crystal & symmetry & case & functional & result & lab value \\
\hline
Hf2SnN MAX phase & P63/mmc & (10-12) surface & r2SCAN meta-GGA & electron work function 3.86 eV & - \\
WS2: monolayer WS2 with 1 Au, 1 P and 1 W added, and 2 S removed, structure 80aef3 & - & - & our DFT code (PBEsol) & E − E$_{start}$ 0.42 eV & - \\
WC-type ZrSe & - & - & r2SCAN meta-GGA & density 7.02 g/cm^3; ΔE vs. competing phases -141 meV/atom; cohesive energy per atom 5.66 eV per atom; electronic density of states at the Fermi level N(E$_F$) 0.08 per eV per atom & - \\
Cd$_2$GeO$_4$ & Pna2$_1$, orthorhombic & - & r2SCAN meta-GGA & density 6.53 g/cm^3; ΔE vs. competing phases 30 meV/atom; cohesive energy per atom 4.02 eV per atom & Cd2GeO4 (olivine, Pnma): density 6.4 g/cm³ (direct density measurement) \\
surface of H–Si–S–Si(O)–H dimers & - & - & Quantum ESPRESSO (PBE, equivalent core) & O 1s CLS -1.19 eV; 2p core-level shift (CLS) of the left silicon atom 0.67 eV; 2p core-level shift (CLS) of the right-hand silicon atom 1.20 eV & - \\
CuInSe$_2$ containing 10^18.8 Mg atoms/cm³, grown at 650 °C, anion richness 1 (0 = anion-poor, 1 = anion-rich) and copper share 0.75 & - & - & VASP (PBEsol with hybrid band edges) & decimal logarithm of the hole number density per cubic centimetre 17.16; common logarithm of the compensating charge per cubic centimetre 20.55; μ − μ$_{sat}$ -0.468 eV & - \\
GeAs$_2$Te$_4$ & R$\bar{3}$m, rhombohedral & - & r2SCAN+rVV10 & energy barrier for interlayer sliding 2.28 meV Å⁻² & - \\
V$_6$O$_2$N & P$\bar{3}$1m, trigonal & - & r2SCAN meta-GGA & magnetic moment 0.00 μ_B/atom & - \\
Sr$_2$NiMnO$_6$ & Fm$\bar{3}$m, cubic & - & r2SCAN+U & volume per atom 11.3 Å³/atom & - \\
1.04 µm of AlAs, doped to 5e15 cm⁻³ & - & - & golden-rule ionisation rates on PBE orbitals with energies matched to HSE06 & electron impact ionization threshold 3.80 eV & - \\
PbHg$_2$F$_6$ & Immm, orthorhombic & - & HSE06 hybrid DFT & computed minimum direct band gap 4.04 eV & - \\
CsSn$_2$O$_2$F$_5$ & Cmmm, orthorhombic & - & r2SCAN+rVV10 & conduction-band density of states effective mass 0.56 m₀; m*$_e$ along the lightest axis 0.43 m₀; m*$_e$ along the heaviest axis 0.92 m₀; splitting between the lowest and next conduction bands at the conduction band minimum 2.94 eV; m*$_{DOS}$,h 18.99 m₀; minimum eigenvalue of the hole effective-mass tensor 3.45 m₀ & - \\
LuPS$_4$ & P$\bar{1}$, triclinic & - & r2SCAN+rVV10 & volume per atom 22.9 Å³/atom & LuPS4 (P21/c): volume 22.95 Å³/atom (diffraction) \\
L10 VPt & - & - & r2SCAN+rVV10 & magnetic moment 0.00 μ_B/atom & - \\
Ni2ZrAl & Fm-3m & - & DFT (PBE) & volume per atom 14.4 Å³/atom & - \\
cubic spinel ZnGa$_2$O$_4$ & - & - & r2SCAN meta-GGA & volume per atom 10.3 Å³/atom & - \\